Calculated properties

tetragonal RuSn2 intermetallic (I4/mcm) (+1% biaxial strain in the (110) plane) was studied in optB88-vdW, where its volume equals 21 Å³/atom. In the lab, unstrained RuSn2 (I4/mcm) shows a volume of 19.37 Å³/atom (diffraction).
monoclinic Au2Ga2Te3Se (C2) was studied in PET-OMat-S (machine-learned potential), where its volume equals 30 Å³/atom.
monoclinic Cu2Ga2Te3S (C2) was studied in PET-OMat-S (machine-learned potential), where its volume equals 26 Å³/atom.
Within WC, PdCu4Bi (F-43m) is found to have a volume of 14 Å³/atom.
In2AlNAs2 (P3m1) was studied in SG4, where its volume equals 22 Å³/atom.
tetragonal Pd8Al intermetallic (I4/mmm) was studied in GFN1-xTB (tight binding), where its volume equals 15 Å³/atom.
orthorhombic silicon(IV) oxide (Ima2) was studied in HSE, where its volume equals 18 Å³/atom. Measurements on SiO2 (P3221) find a volume of 12.56 Å³/atom (298 K, diffraction).
Within GGA-PBEsol, orthorhombic rubidium lead oxide Rb2PbO3 (Cmc21) is found to have a volume of 20 Å³/atom. As measured, it has a volume of 20.34 Å³/atom (diffraction).
tetragonal AgCuCdSiTe4 (I-4) (-1% biaxial strain in the (110) plane) was studied in GGA-PBEsol, where its volume equals 29 Å³/atom.
monoclinic Cs2Al2P2S (C2/m) was studied in HSE, where its volume equals 28 Å³/atom.
Within HISS, triclinic WMo2 intermetallic (P-1) (-1.5% biaxial strain in the (010) plane) is found to have a volume of 15 Å³/atom.
Within r2SCAN+D3(BJ)-ATM, rhombohedral Ag5Sn intermetallic (R32) (+2.4% biaxial strain in the (10-10) plane) is found to have a volume of 18 Å³/atom.
Within HSE, tetragonal cerium iron phosphide CeFe2P2 (I4/mmm) is found to have a volume of 14 Å³/atom.
CsRbCaCl4 (I4mm) (+1.2% biaxial strain in the (001) plane) was studied in DFT-LDA, where its volume equals 32 Å³/atom.
orthorhombic PbSiO4 (C2221) was studied in LAK (remark: doubtful: it relaxed to a cell whose proportions differ from the given one's by over 8%), where its volume equals 15 Å³/atom.
Within HSE06+D3, monoclinic TeSe2 (C2) (+0.8% uniaxial strain along [010]) is found to have a volume of 31 Å³/atom.